Computed values

We ran HSE06 hybrid DFT on a sheet of CBiO3 and found that its calculated width of the largest electronic gap close to EF is 3.317 eV and its calculated HOMO-LUMO energy gap ΔEHL is 3.317 eV.
We ran DSH on a neutral hydrogen vacancy in Rb₃PoH in R3̄m (cell size N_atoms = 35) and found that its calculated width of the largest electronic gap close to EF is 1.763 eV, its calculated HOMO-LUMO energy gap ΔEHL is 1.513 eV, its net spin magnetisation per cell is 1 Bohr magnetons and its largest atomic spin magnetic moment is 0.019 Bohr magnetons.
We ran DFT-LDA on bismuth on the phosphorus site in RbK₂P in Fm3̄m (1/8 substitution) and found that its calculated width of the largest electronic gap close to EF is 0.607 eV and its calculated HOMO-LUMO energy gap ΔEHL is 0.607 eV.
When a neutral nickel vacancy (site 2 of 2) in Ni₃Se₄O₁₀Cl₂ in C2/m (cell size N_atoms = 38) is calculated with HSE06 hybrid DFT (remark: not the ground state), the calculated width of the largest electronic gap close to EF is 2.275 eV, the calculated HOMO-LUMO energy gap ΔEHL is 1.129 eV, the net spin magnetisation per cell is 8 Bohr magnetons and the largest atomic spin magnetic moment is 1.747 Bohr magnetons.
We ran HSE12 on Al₂NP in Pmc2₁ and found that its calculated width of the largest electronic gap close to EF is 1.625 eV and its calculated HOMO-LUMO energy gap ΔEHL is 1.625 eV.
We ran rVV10 on a neutral oxygen vacancy (site 4 of 4) in O₂I in P2₁/c (cell size N_atoms = 24) and found that its calculated width of the largest electronic gap close to EF is 1.089 eV and its calculated HOMO-LUMO energy gap ΔEHL is 1.089 eV.
When Na substituting for Ba in Ruddlesden-Popper Ba2SnO4 in I4/mmm (1 in 10) is calculated with HSE06 hybrid DFT, the calculated width of the largest electronic gap close to EF is 4.057 eV, the calculated HOMO-LUMO energy gap ΔEHL is 0.000 eV, the net spin magnetisation per cell is 1 Bohr magnetons and the largest atomic spin magnetic moment is 0.127 Bohr magnetons.
When a neutral phosphorus vacancy (site 1 of 4) in InGa₅P₆ in R3 (cell size N_atoms = 24) is calculated with r2SCAN meta-GGA, the calculated width of the largest electronic gap close to EF is 0.551 eV and the calculated HOMO-LUMO energy gap ΔEHL is 0.000 eV.
We ran r²SCAN+rVV10 on Na substituting for Li (site 2 of 2) in Li6CoO4 in P42/nmc (1 in 24) and found that its calculated width of the largest electronic gap close to EF is 1.638 eV and its calculated HOMO-LUMO energy gap ΔEHL is 1.638 eV.
We ran DD-RSH-CAM on antimony on the tellurium site in KAuTe₂ in P4/mbm (1/16 substitution) and found that its calculated width of the largest electronic gap close to EF is 0.674 eV, its calculated HOMO-LUMO energy gap ΔEHL is 0.674 eV, its net spin magnetisation per cell is 1 Bohr magnetons and its largest atomic spin magnetic moment is 0.500 Bohr magnetons.
We ran HSE06 hybrid DFT on AgZnInSe₃ in Cm and found that its calculated width of the largest electronic gap close to EF is 0.920 eV and its calculated HOMO-LUMO energy gap ΔEHL is 0.920 eV.
When a neutral calcium vacancy in Ca₃Y₃AgS₈ in R3̄m (cell size N_atoms = 30) is calculated with RS-DDH, the calculated width of the largest electronic gap close to EF is 1.001 eV, the calculated HOMO-LUMO energy gap ΔEHL is 1.001 eV, the net spin magnetisation per cell is 2 Bohr magnetons and the largest atomic spin magnetic moment is 0.252 Bohr magnetons.
When Ga₄NPAs₂ in Amm2 is calculated with r²SCANh, the calculated width of the largest electronic gap close to EF is 0.266 eV and the calculated HOMO-LUMO energy gap ΔEHL is 0.266 eV.
When oxygen on the carbon site in 3C-silicon carbide (1/27 substitution) is calculated with r²SCANh, the calculated width of the largest electronic gap close to EF is 1.973 eV and the calculated HOMO-LUMO energy gap ΔEHL is 0.590 eV. In experiments on undoped SiC (zincblende, F-43m), the band gap is 2.42 eV (300 K, indirect).
We ran HSE06 hybrid DFT on Rb₂TeCl₂Br₄ in I4/m and found that its calculated width of the largest electronic gap close to EF is 2.816 eV and its calculated HOMO-LUMO energy gap ΔEHL is 2.816 eV.
We ran DFT-LDA on chlorine on the fluorine site in Sr₂CN₂F₂ in P3̄m1 (1/8 substitution) and found that its calculated width of the largest electronic gap close to EF is 3.503 eV and its calculated HOMO-LUMO energy gap ΔEHL is 3.503 eV.
When a neutral sulfur-on-platinum antisite defect (next to 6 S) in Sn₂Pt₂S₅Se₃ in P3m1 (cell size N_atoms = 36) is calculated with r²SCANh, the calculated width of the largest electronic gap close to EF is 1.041 eV and the calculated HOMO-LUMO energy gap ΔEHL is 1.041 eV.
When a neutral O vacancy (site 4 of 5) in Ca2VMnO7 in Cm (33-atom cell) is calculated with DSH, the calculated width of the largest electronic gap close to EF is 4.664 eV, the calculated HOMO-LUMO energy gap ΔEHL is 4.664 eV, the net spin magnetisation per cell is 8 Bohr magnetons and the largest atomic spin magnetic moment is 2.823 Bohr magnetons.
When silicon on the germanium site in Be₂SnGeP₄ in I4̄ (1/4 substitution) is calculated with HSE06 hybrid DFT, the calculated width of the largest electronic gap close to EF is 1.695 eV and the calculated HOMO-LUMO energy gap ΔEHL is 1.695 eV.
When antimony on the tin site (site 1 of 2) in ordered Sn₀.₂₅Si₀.₂₅Ge₀.₅ in P4̄m2 (12.5% Sb-doped) is calculated with HSE06 hybrid DFT, the calculated width of the largest electronic gap close to EF is 0.328 eV and the calculated HOMO-LUMO energy gap ΔEHL is 0.000 eV.
When double perovskite Pb₂CoTeO₆ in C2/m is calculated with B1WC, the calculated width of the largest electronic gap close to EF is 2.638 eV, the calculated HOMO-LUMO energy gap ΔEHL is 2.638 eV and the largest atomic spin magnetic moment is 2.703 Bohr magnetons. Experiment gives Pb2CoTeO6 (P21/c) an ordered moment of 2.43 μB (for Co, at 5 K, by neutron diffraction, on a powder).
When bromine on the selenium site (site 2 of 2) in ScInSe₂ in R3m (1/14 substitution) is calculated with HSE06 hybrid DFT, the calculated width of the largest electronic gap close to EF is 1.155 eV and the calculated HOMO-LUMO energy gap ΔEHL is 0.000 eV.
We ran PBE0 on ZnReF₆ in R3̄ (remark: doubtful) and found that its calculated width of the largest electronic gap close to EF is 4.850 eV.
We ran HSE06 hybrid DFT on Li₂MgRuO₄ in P2/m (remark: doubtful) and found that its calculated width of the largest electronic gap close to EF is 1.928 eV.
We ran DD-r²SCANH on silver on the lead site (site 2 of 3) in Pb₃TiO₅ in P2₁ (16.7% Ag-doped) (remark: doubtful) and found that its calculated width of the largest electronic gap close to EF is 1.293 eV, its net spin magnetisation per cell is 0.500 Bohr magnetons and its largest atomic spin magnetic moment is 0.242 Bohr magnetons.
When sodium on the silver site in AgNCO in Cmcm (25% Na-doped) is calculated with HSE06+D3(BJ), the calculated width of the largest electronic gap close to EF is 4.269 eV and the calculated HOMO-LUMO energy gap ΔEHL is 4.269 eV. When undoped AgNCO (Cmcm) is measured, the optical gap is 4.0 eV (optical).
We ran HSE06 hybrid DFT on a neutral oxygen vacancy (site 3 of 4) in Lu₂ZnO₄ in C2/m (cell size N_atoms = 28) and found that its calculated width of the largest electronic gap close to EF is 3.162 eV and its calculated HOMO-LUMO energy gap ΔEHL is 3.162 eV.
When K₂SiAs₂ in Ibam is calculated with DD-RSH-CAM, the calculated width of the largest electronic gap close to EF is 2.115 eV and the calculated HOMO-LUMO energy gap ΔEHL is 2.115 eV.
When a neutral Zn vacancy (next to 3 S and 1 Te) in CdZn2S2Te in P3m1 (24-atom cell) is calculated with HSE06 hybrid DFT, the calculated width of the largest electronic gap close to EF is 1.828 eV and the calculated HOMO-LUMO energy gap ΔEHL is 0.000 eV.
We ran HSE06 hybrid DFT on a neutral hydrogen interstitial defect in Cd₇HgSe₇Te in Cm (cell size N_atoms = 32) and found that its calculated width of the largest electronic gap close to EF is 0.823 eV and its calculated HOMO-LUMO energy gap ΔEHL is 0.000 eV.
When Li2CaMgCl6 in R3 is calculated with HSE06 hybrid DFT, the calculated width of the largest electronic gap close to EF is 7.081 eV and the calculated HOMO-LUMO energy gap ΔEHL is 7.081 eV.
We ran HSE06 hybrid DFT on P substituting for In in zinc-blende InAs in F-43m (1 in 16) and found that its calculated width of the largest electronic gap close to EF is 0.551 eV and its calculated HOMO-LUMO energy gap ΔEHL is 0.551 eV. Experiment gives undoped InAs (sphalerite, F-43m) a band gap of 0.36 eV (at Γ).